Calculated properties

La2Zr2O7 (lanthanum zirconate) in C2/m, no. 12, using the Y2Zr2O7 cell parameters by r2SCAN+rVV10 -> theoretical direct gap Eg,dir 4.348 eV
BiN (bismuth nitride) in C2/m, no. 12 by DD-r2SCANH -> theoretical direct gap Eg,dir 1.167 eV
Rb4SSe in P4/mmm, no. 123 by B1WC -> theoretical direct gap Eg,dir 2.897 eV
K6OTe2 in P-3m1, no. 164 by TASK -> theoretical direct gap Eg,dir 4.198 eV
Al2S3 in Pbcn, on the lattice of Ga2S3 by SCAN+rVV10 -> theoretical direct gap Eg,dir 3.227 eV [experimental value: unstrained Al2S3 (P61): band gap = 4.1 eV]
ZnAu2SiS4 in I-4, no. 82 by DFT-PBEsol -> theoretical direct gap Eg,dir 0.601 eV
AlGa4ScP6 in P3m1, no. 156 by hybrid DFT (HSE06) -> theoretical direct gap Eg,dir 2.504 eV, hole effective mass (harmonic mean over directions) 0.357 mₑ
orthorhombic GeS in Pnma by r2SCAN+rVV10 -> theoretical direct gap Eg,dir 1.285 eV [experimental value: smallest direct gap = 1.6 eV (single crystal, room-temperature absorption)]
Sr2SnO4 (strontium orthostannate) in Cmce, no. 64, (100)-plane biaxial strain: -1% by DD-RSH-CAM -> theoretical direct gap Eg,dir 6.580 eV [experimental value: unstrained Sr2SnO4 (Cmce): optical gap = 4.6 eV (roughly, at an unstated temperature, by optical absorption)]
Zn5STe4 in R3m, no. 160 by r2SCAN+D4 -> theoretical direct gap Eg,dir 0.973 eV
Li2GeSe3 in Imm2, no. 44 by M11 -> theoretical direct gap Eg,dir 6.428 eV
ZrRb2ClI3Br2 in Cm, no. 8, under uniaxial strain of +1% in the [001] direction by HISS -> theoretical direct gap Eg,dir 3.384 eV, E_strain 0.157 meV/atom, uniaxial normal stress (compression negative) 0.119 GPa
CrCu2S4 in P-42m, no. 111, (001)-plane biaxial strain: -2% by mTASK -> theoretical direct gap Eg,dir 0.604 eV
BiKRbCs in F-43m, no. 216, using the CsRbKSb cell parameters by r2SCANh -> theoretical direct gap Eg,dir 1.465 eV
β-gallium oxide in C2/m, no. 12, +2% biaxial (001) strain at constant perpendicular cell length by r2SCAN+D3(BJ)-ATM -> theoretical direct gap Eg,dir 2.674 eV [experimental value: unstrained Ga2O3 (β, C2/m): smallest direct gap = 4.9 eV (ARPES)]
Bi2Ca2SrBaO in I4mm, no. 107 by BLYP -> theoretical direct gap Eg,dir 0.801 eV
chalcopyrite cadmium germanium phosphide in I-42d, no. 122, (001)-plane biaxial strain: +1% by DFT (LDA) -> theoretical direct gap Eg,dir 0.740 eV [experimental value: unstrained CdGeP2 (chalcopyrite, I-42d): band gap = 1.72 eV]
Sr6S5Te in C2/m, no. 12 by DFT (r2SCAN) -> theoretical direct gap Eg,dir 2.961 eV
SnGeSeTe in Pmc21 by hybrid DFT (HSE06) -> theoretical direct gap Eg,dir 0.987 eV
YAgTe2 in R3m, no. 160 by DFT-PBEsol -> theoretical direct gap Eg,dir 0.647 eV
LuSi2NbO8 in I-4, no. 82, using the ScSi2NbO8 cell parameters by DFT (LDA) -> theoretical direct gap Eg,dir 2.771 eV
AlInSc2N4 in Pm, no. 6, +2% strain along the [010] axis, no transverse cell relaxation by DSH -> theoretical direct gap Eg,dir 3.507 eV
CuSc3N2S2 in P-4m2, on the lattice of CuIn3N2S2 by HISS -> theoretical direct gap Eg,dir 2.412 eV
InSeH in P1 by HSE06+D3(BJ) -> theoretical direct gap Eg,dir 2.397 eV
Ga2CdGeAs4 in I-42m, no. 121 by DFT (LDA) (remark: doubtful: the gap is so narrow that the bands may be crossed or inverted) -> theoretical direct gap Eg,dir 0.050 eV
YSc2In2N5 in Cm, +3% biaxial strain in the (001) plane by DFT (r2SCAN) -> theoretical direct gap Eg,dir 1.691 eV
CaAlGeH in P3m1 by PBE0 -> theoretical direct gap Eg,dir 2.486 eV
Cd2MgS3 in P3m1, no. 156 by HISS -> theoretical direct gap Eg,dir 2.997 eV
TiSiC2 in P-4m2, no. 115 by TPSSh -> theoretical direct gap Eg,dir 1.229 eV
Li2ZnSnSTe3 in Cm by r2SCAN+SOC -> theoretical direct gap Eg,dir 0.736 eV
Ga2InN3 in Imm2, no. 44, under 7.5 GPa pressure by DFT-PBEsol -> theoretical direct gap Eg,dir 0.865 eV
wurtzite cadmium sulfide in P63mc, no. 186, -1.5% strain along the [1-100] axis, no transverse cell relaxation by hybrid DFT (HSE06) -> theoretical direct gap Eg,dir 1.983 eV [experimental value: unstrained CdS (P63mc): band gap = 2.42 eV (bulk)]